First-principles data

Compound; Symmetry; experiment; Functional; Result
In4P3Bi; P-43m; -; PET-OMAD-S (machine-learned potential); "polycrystalline shear modulus in the Voigt-Reuss-Hill approximation 23.24 GPa; Hill-averaged Young's modulus 60.94 GPa; elastic tensor component C11 74.25 GPa; elastic tensor component C12 43.55 GPa; elastic tensor component C44 30.69 GPa; Poisson's ratio (Voigt–Reuss–Hill average) 0.311"
sodium indate; R-3m; -; GGA-PBEsol; "polycrystalline shear modulus in the Voigt-Reuss-Hill approximation 58.72 GPa; Hill-averaged Young's modulus 147.3 GPa; elastic tensor component C11 223.0 GPa; elastic tensor component C12 76.15 GPa; elastic tensor component C13 45.11 GPa"
hexagonal lithium peroxide; -; -; PET-OMAD-S (machine-learned potential); "polycrystalline shear modulus in the Voigt-Reuss-Hill approximation 54.30 GPa; Hill-averaged Young's modulus 132.0 GPa; elastic tensor component C11 171.8 GPa; elastic tensor component C12 61.00 GPa; elastic tensor component C13 8.90 GPa; elastic tensor component C33 195.2 GPa"
intermetallic Ru2Ir; P-3m1; -; PET-OMAD-S (machine-learned potential); "polycrystalline shear modulus in the Voigt-Reuss-Hill approximation 233.2 GPa; Hill-averaged Young's modulus 567.8 GPa; elastic tensor component C11 670.5 GPa; elastic tensor component C12 183.1 GPa; elastic tensor component C13 155.5 GPa; elastic tensor component C33 683.3 GPa"
antifluorite lithium telluride; -; -; PET-OMAD-S (machine-learned potential); "polycrystalline shear modulus in the Voigt-Reuss-Hill approximation 15.36 GPa; Hill-averaged Young's modulus 38.85 GPa; elastic tensor component C11 43.76 GPa; elastic tensor component C12 19.41 GPa; elastic tensor component C44 17.94 GPa; Poisson's ratio (Voigt–Reuss–Hill average) 0.265"
cubic BAs; F-43m; shear modulus 128 GPa (zinc blende, single crystal, from measured elastic constants), Young's modulus 388 GPa (cubic, single crystal), C11 285 GPa (zinc blende, single crystal, surface acoustic waves and picosecond ultrasonics), C12 76 GPa (single crystal, 295 K, picosecond interferometry), C44 149 GPa (zinc blende, single crystal, 300 K, picosecond ultrasonics with literature bulk modulus); GGA-PBEsol; "polycrystalline shear modulus in the Voigt-Reuss-Hill approximation 129.0 GPa; Hill-averaged Young's modulus 295.8 GPa; elastic tensor component C11 276.7 GPa; elastic tensor component C12 70.60 GPa; elastic tensor component C44 150.0 GPa"
Ga4AsN3; P-43m; -; GGA-PBEsol; "polycrystalline shear modulus in the Voigt-Reuss-Hill approximation 72.55 GPa; Hill-averaged Young's modulus 184.8 GPa; highest zone-center phonon frequency of the computed cell 518.1 cm-1; formation energy referenced to the F-43m phases of GaAs and GaN 290.8 meV/atom; Poisson's ratio (Voigt–Reuss–Hill average) 0.274; Vickers hardness predicted by an empirical model 10.96 GPa"
BGaP2; P-4m2; -; GGA-PBEsol; "polycrystalline shear modulus in the Voigt-Reuss-Hill approximation 83.97 GPa; Hill-averaged Young's modulus 203.3 GPa; elastic tensor component C11 234.4 GPa; elastic tensor component C12 34.89 GPa; elastic tensor component C13 72.45 GPa"